Calculated properties

compound & symmetry & system & measured & method & remark & result \\
\hline
Au$_2$ZnSiO$_4$ & P-3m1, No. 164 & neutral vacant Zn site (Va$_{Zn}$), 32-atom cell & - & PBE+D3 & doubtful & density of states within about 0.4 eV of the Fermi level 0.657 states/eV per atom \\
SiC & P63/mmc & (10-10) surface, 9.9 Å film & SiC (hexagonal, P63mc): mean surface energy = 3 J/m² & PBE+rVV10L & doubtful: it includes the strain energy of another functional's geometry & surface energy 3.38 J/m2 \\
ordered Hf$_{0.5}$Ti$_{0.5}$Se$_2$ & P-3m1, No. 164 & neutral Ti-on-Hf antisite (Ti$_{Hf}$), 24-atom cell, from the pure elements & - & r2SCAN & doubtful: it includes the strain energy of another functional's geometry & defect formation energy 0.56 eV \\
magnesium sulfide (MgS) & P6$_3$mc, No. 186 & (10-10) slab, 7.0 Å film & - & PBE & - & ionization energy 6.62 eV \\
K$_2$TaNbO$_6$ & P4/mmm, No. 123 & neutral vacant O site (Va$_{O}$) (next to 2 Ta), 40-atom cell, from the pure elements & - & PBE & doubtful: it includes the strain energy of another functional's geometry & defect formation energy 5.48 eV \\
BaFI & - & nanosheet & - & PBEsol & - & electron affinity 2.63 eV \\
ordered ZrSi$_{0.5}$Ge$_{0.5}$ (100) & Pmn2$_1$, No. 31 & 9.6 Å film & - & PBEsol & - & density of states within about 0.2 eV of the Fermi level 0.390 states/eV per atom \\
Ti2C & Fd-3m & - & - & MACE-MPA-0 (machine-learned potential) & - & volume 13.3 Å³/atom \\
CsCl-type ruthenium aluminide (110) & - & 10.5 Å film & - & AM05 & - & density of states within about 0.2 eV of the Fermi level 0.917 states/eV per atom \\
ordered Mg$_{0.5}$Cd$_{0.5}$S (11-20) & P3m1, No. 156 & 4.1 Å film & - & PBE & - & surface energy 0.36 J/m2 \\
Mg$_5$ZnO$_6$ (100) & C2/m, No. 12 & 6.3 Å film & - & PBEsol & - & electron affinity 2.05 eV \\
NaMgAs (100) & P4/nmm, No. 129 & 10.9 Å film & - & PBEsol & - & mean distance to the nearest neighbour 2.717 Å; distance between the film's outermost nuclei 8.738 Å; shortest distance between two atoms 2.517 Å \\
InGaAlAs$_3$ & - & (010)-oriented film, about 10 Å thick ({100} on the underlying tetragonal axes) & - & HSE06@PBE & - & electron affinity 3.90 eV \\
titanium monosulfide (TiS) & P-6m2, No. 187 & (11-20) slab, 9.8 Å film & - & PET-OMat-S (machine-learned potential) & - & surface energy 1.43 J/m2 \\
zinc-blende indium arsenide & F-43m, No. 216 & - & volume = 27.79 Å³/atom (diffraction) & PET-OMAD-S (machine-learned potential) & - & volume 28.3 Å³/atom \\
CoFe & P21/m & (010) surface, 8.0 Å film & - & PBE & - & mean distance to the nearest neighbour 2.397 Å; distance between the film's outermost nuclei 6.015 Å; shortest distance between two atoms 2.373 Å \\
HfZrCO & R3m & (11-20) surface, 8.1 Å film & - & PBEsol & - & work function 3.34 eV \\
HgP$_4$ & P2$_1$/c, No. 14 & - & - & r2SCAN & - & shortest distance between two atoms 2.182 Å \\
rutile-type silica (110) & - & 9.0 Å film & SiO2 (amorphous): ionisation energy = 9.4 eV & r2SCAN & - & ionization energy 8.07 eV \\
Al$_3$NPAs & P3m1, No. 156 & Te atom occupying a P lattice site (Te$_{P}$), 1 in 4 & - & r2SCAN & doubtful & net spin moment of the cell 0.081 μB; largest spin moment on one atom 0.012 μB \\
ZnSb2O6 & P42/mnm & (001) surface, 14.0 Å film & - & PBEsol & - & ionization energy 7.12 eV \\
Mg$_2$SnSiN$_4$ (100) & I-4, No. 82 & 4.7 Å film & - & HSE06 & - & electron affinity 3.14 eV \\
Li$_3$Al$_2$GaO$_6$ (10-10) & P31m, No. 157 & 9.3 Å film & - & PW91 & - & ionization energy 5.94 eV \\
ordered In$_{0.5}$Ga$_{0.5}$S & P6$_3$mc, No. 186 & nanosheet, 1 layer & - & PBE+D3(BJ) & doubtful & electron affinity 4.22 eV \\